DFT results

BaHf(BO3)2 (R-3) / r2SCAN / volume 13.0 Å³/atom; vs experiment: BaHf(BO3)2 (R3c): volume = 13.00 Å³/atom (295 K, diffraction)
bixbyite titanium(III) oxide / r2SCAN+U / volume 11.1 Å³/atom; vs experiment: Ti2O3 (R-3c): volume = 10.53 Å³/atom (diffraction)
HfPt6Ag (R3m) / r2SCAN / volume 15.9 Å³/atom
SrLa6Zr7N14 (R-3) / r2SCAN / volume 14.6 Å³/atom
Ti3Ta4Ni19Te2 (P-4m2) / r2SCAN / volume 13.6 Å³/atom
Zr7C3Se6 (C2/m) / r2SCAN / volume 19.1 Å³/atom
Sc6Hf4C8Bi (P2_1/m) / r2SCAN / volume 15.3 Å³/atom
TlBiS2 (R-3m) / HSEsol / volume 26.2 Å³/atom; vs experiment: volume = 26.59 Å³/atom (295 K, diffraction)
Cs3GaNb4W4O24 (P1) / r2SCAN+U / volume 15.8 Å³/atom
Cs2Hf2O5 (C2/m) / r2SCAN / volume 20.3 Å³/atom
BaSnS2 (C2/c) / PBEsol / volume 28.6 Å³/atom; vs experiment: BaSnS2 (P21/c): volume = 28.57 Å³/atom (diffraction)
ZrW3Zn (P4/nmm) / r2SCAN / volume 16.9 Å³/atom
copper germanide (Cmcm) / r2SCAN / volume 12.4 Å³/atom
KPb4V3O12 (P-3) / HSE06 / volume 16.9 Å³/atom
KMo6Se2S10 (P-1) / revTPSS / volume 23.8 Å³/atom
Na2PtSe2 (Cmc21) / r2SCAN+rVV10 / volume 22.0 Å³/atom
ordered BeSn0.5Ge0.5P2 (I-4) / r2SCAN / volume 18.7 Å³/atom
Zn2ZrTi3O10 (Pbcm) / r2SCAN / volume 12.0 Å³/atom
Tl2Ge2S3 (R-3m) / vdW-DF3-opt2 / volume 24.0 Å³/atom
Mn4Pt12B (Im-3m) / r2SCAN / volume 14.7 Å³/atom
NiNb2O6 (Pbcn) / r2SCAN+U / volume 11.2 Å³/atom; vs experiment: volume = 11.16 Å³/atom (diffraction)
ordered Cs0.5Rb0.5SnI3 (Pmn2_1) / r2SCAN+rVV10 / volume 44.3 Å³/atom
CsLaZnTe3 (Cmcm) / r2SCAN / volume 39.8 Å³/atom; vs experiment: volume = 37.97 Å³/atom (153 K, diffraction)
Mg4AsTe2I (I-42m) / r2SCAN+rVV10 / volume 32.3 Å³/atom